DFT results

formula; space group; system; method; volume [Å^3/atom]; lab value
trigonal Ga₄N₃Sb; #156; at 1 GPa; r²SCAN+rVV10; 15; -
tetragonal ordered Ga₀.₅Al₀.₅P; #115; -; GFN1-xTB (tight binding); 22; -
cubic CeLaRu₄; #216; -; MACE-MPA-0 (machine-learned potential); 18; -
tetragonal ScTaPtZn; #99; -; r2SCAN; 17; -
alpha-tin monosulfide; #62; under biaxial strain of -1.2% in the (100) plane; LDA; 23; unstrained SnS (Pnma): volume = 24.31 Å³/atom (diffraction)
tetragonal Co₄NiSi₁₀; #87; under biaxial strain of -0.75% in the (001) plane; GFN1-xTB (tight binding); 14; -
rhombohedral ordered Zn₃P₀.₅As₁.₅; #166; -; PBE; 20; -
tetragonal MgPbO₂; #129; +1.6% uniaxial strain parallel to [001]; PET-OMAD-S (machine-learned potential); 18; -